| formula | symmetry | case | functional | remark | average volume per atom [Å³/atom] | experiment |
|---|---|---|---|---|---|---|
| KPH2 | Imm2 | - | PET-MAD-S 1.6 (machine-learned potential) | - | 20.2 | - |
| Ba4RhAsBrCl | P2/m | -1% uniaxial strain along [010] | DFT (PBEsol) | - | 34.1 | - |
| ordered InP0.5Sb0.5 | Cm | - | DFT (PBEsol) | - | 29.7 | - |
| MgHf2In3 | P4/mmm | - | DFT (PBEsol) | - | 21.2 | - |
| GaAl2P2Sb | Imm2 | - | PET-OMAD-S (machine-learned potential) | - | 22.9 | - |
| ZnZrF6 (zinc fluorozirconate) | R-3 | - | HSE06 hybrid DFT | - | 16.4 | - |
| Mg4LaY | F-43m | -1.5% biaxial strain in the (110) plane | DFT (PBEsol) | - | 25.8 | - |
| Cd2PAt | I-42d | - | PET-MAD-S 1.6+D3(BJ) (machine-learned potential) | - | 32.6 | - |
| Cs4Ba3SrAs2Sb2 | Fmm2 | - | r2SCAN meta-GGA | - | 48.5 | - |
| CaMgSi3 | Pmn2_1 | - | r2SCAN meta-GGA | - | 22.6 | - |
| ordered Sn0.75Ge0.25O2 | Pmmm | - | r2SCAN meta-GGA | - | 11.4 | - |
| BaTe | P63/mmc | - | MS-PBEl | - | 44.6 | BaTe (Fm-3m): volume 42.62 Å³/atom (diffraction) |
| LuNbSe4 | C2/c | - | DFT (PBEsol) | - | 23.2 | - |
| In6P4SbAs | Cm | under biaxial strain of -3% in the (010) plane | HSE06 hybrid DFT | - | 26.5 | - |
| CsNaTiO3 | Cmcm | - | HSE06 hybrid DFT | - | 16.0 | - |
| rhombohedral LaFeO3 | R-3c | +1.2% biaxial strain in the (0001) plane | DFT (PBEsol) | doubtful | 11.3 | unstrained LaFeO3 (Pnma): volume 12.10 Å³/atom (50 K, diffraction) |
| SrO2 (strontium dioxide) | Cmcm | - | r2SCAN meta-GGA | - | 17.4 | SrO2 (I4/mmm): volume 13.76 Å³/atom (diffraction) |
| RbNa2Ce3S6 | C2/m | - | DFT (PBEsol) | - | 25.7 | - |
| Ni2AuCu | P4/mmm | - | r2SCAN meta-GGA | - | 12.5 | - |
| CaReF6 | R-3 | under biaxial strain of +2% in the (11-20) plane | DFT (PBEsol) | - | 18.6 | - |
| Ca3Cu2Zn2P4 | P-3m1 | - | r2SCAN meta-GGA | - | 18.6 | volume 18.71 Å³/atom (diffraction) |
| ZnGa4P4S | R3m | under biaxial strain of +1.5% in the (11-20) plane | vdW-DF2 | - | 22.7 | - |
| Li2MgTiSe4 | I-4 | - | DFT-LDA | - | 23.5 | - |
| Mn5Fe | P-62m | - | OFR2 | - | 10.2 | - |
| Ag4Al3 | Immm | under biaxial strain of +1% in the (001) plane | HISS | - | 16.7 | - |
| CsBeAs | P6_3/mmc | - | r2SCAN+rVV10 | - | 26.0 | - |
| Y2Rh2PbSi | Imma | - | DFT-LDA | - | 20.0 | - |
| Au2Al | Fm-3m | - | DFT (PBEsol) | - | 18.1 | - |
| Li2CrOCl5 | Cm | - | PET-OMat-S (machine-learned potential) | - | 23.1 | - |
| Mg2CdZnS4 | Amm2 | - | DFT-LDA | - | 21.6 | - |
| Ag2ZnSnS4 (AZTS) | I-42m | under biaxial strain of +1% in the (001) plane | DFT (PBEsol) | - | 22.4 | - |
| Sr2Ca2P2S | I4/mmm | - | DFT (PBEsol) | - | 28.4 | - |